wurtzite-derived Mg2SbN3 (Cmc21); r²SCAN; a 10.25 Å; cell length b 5.894 Å; lattice parameter c 5.357 Å; calculated density 4.357 g cm⁻³; average nearest-neighbor distance 2.008 Å
Sc5Co4Ni (P4/mmm), +1.6% uniaxial strain along [100]; r²SCAN; magnetization M 0.12 μB/atom
HfRu2TiO8 (Cmm2); LDA; volume per atom 10.5 A^3/atom
Sc3InB4 (Pmmm); GGA-PBEsol; Debye characteristic temperature from elastic data 684.8 K
geikielite (MgTiO3) (R-3), -1.2% uniaxial strain along [1-100]; N12; average electronic part of the relative permittivity 4.678; isotropically averaged refractive index n(λ → ∞) 2.163 [lab value: unstrained MgTiO3 (geikielite (hexagonal), R-3): refractive index = 2.19 (mean index)]
Ca2In3Sn (Cm); PET-OMAD-S (machine-learned potential); volume per atom 26.7 A^3/atom
ZnC2N2S2 (C2/m); HSE; calculated Eg 4.42 eV
Ba2GeO4 (I4/mmm); r²SCAN; calculated density 6.567 g cm⁻³; average nearest-neighbor distance 2.153 Å; a 3.993 Å; lattice parameter c 13.05 Å; average of the 6 shortest interatomic distances from the Ge site 1.954 Å [lab value: Ba2GeO4 (orthorhombic, Pnma): density = 5.71 g/cm³]
Mg5CdTe6 (Pm); MACE-MPA-0 (machine-learned potential); highest Γ-point phonon frequency of the simulation cell 251.1 1/cm; ΔE_mix vs. R3m MgTe and R3m CdTe 2.585 meV per atom
Nb3CuAg (I4mm); r²SCAN; volume per atom 16.7 A^3/atom
BaGa2H2 (P-3m1); HSEsol; volume per atom 16.8 A^3/atom [lab value: volume = 17.40 Å³/atom (diffraction)]
C40 TaSi2; MS-PBEl; volume per atom 14.4 A^3/atom [lab value: volume = 14.47 Å³/atom (diffraction)]
CaLaPdCu (F-43m); HSE (remark: without LO-TO splitting); highest optical phonon frequency at Γ 179 1/cm
Li2TeSeO6F2 (Cm); rVV10; formation energy per atom -1.36 eV atom⁻¹
ScSbSe3 (P2_1/m); GGA-PBEsol; average bond length from Sb to its 6 closest atoms 2.890 Å
SrGa2S2Se2 (Cccm); HSE; a 6.178 Å; cell length b 10.78 Å; lattice parameter c 10.81 Å; calculated density 4.143 g cm⁻³; average nearest-neighbor distance 2.449 Å